Simulation summary

Q: What does r2SCAN meta-GGA give for Cd31MnO16Te16 in C2?
A: The bulk elastic modulus is 66 GPa.

Task: estimate the HSE06 hybrid DFT result for ordered Cd0.25Zn0.75S in P-43m.
Answer: calculated band-gap energy 3.0 eV
In experiments on Cd0.25Zn0.75S (alloy, P63mc), the band gap is 3.2 eV (film, optical absorption).

Q: What does r2SCAN+rVV10 give for LiZnCl3 in C2/m?
A: The density ρ is 2.62 g/cc, the energy relative to competing phases is 50 meV atom⁻¹ and the cohesive energy of the solid is 3.11 eV atom⁻¹.

Q: What does r2SCAN meta-GGA give for the (131) Hf3B3C surface in Cmcm?
A: The work function is 3.9 eV.

Q: What does r2SCAN meta-GGA give for Co7InN2 in Fm-3m?
A: The largest local moment is 2.14 μB, the J_s is 1.12 T, the magnitude of the spin polarization at the Fermi level is 78 % and the energy advantage of parallel spin alignment over the best alternative arrangement is 84 meV per magnetic atom.

Task: estimate the DFT (PBEsol) result for the (112) Ti2Si surface in I4/mcm.
Answer: γ_surf 2.4 J/m2

Task: estimate the HSE06 hybrid DFT result for Cu2ZnGeTe2S2 in C2.
Answer: calculated smallest direct gap 1.06 eV and calculated energy gap including spin-orbit interaction 0.96 eV

Task: estimate the HSE06+D3 result for LiZnSb in P63mc.
Answer: magnetic moment 0.0 μ_B/atom

Task: estimate the r2SCAN meta-GGA result for CaPd5 in P6/mmm.
Answer: density ρ 8.85 g/cc, energy relative to competing phases 8 meV atom⁻¹, cohesive energy of the solid 4.14 eV atom⁻¹ and total DOS at the Fermi energy 0.89 per eV per atom

Q: What does rev-vdW-DF2 give for 1T-chromium ditelluride in P-3m1 (remark: the magnetic order is undecided)?
A: The magnetic moment is 0.8 μ_B/atom.
When it is measured, the saturation moment per atom is 0.5667 μB.

Task: estimate the r2SCAN+U result for the (120) Ni5GeO4(BO3)2 surface in Pmc21.
Answer: E_vac − E_VBM 4.8 eV

Task: estimate the HSE06 hybrid DFT result for m-lithium metazirconate.
Answer: formation enthalpy -2.8 eV atom⁻¹
Measurements on it find a formation enthalpy of -1762.3 kJ/mol (298 K).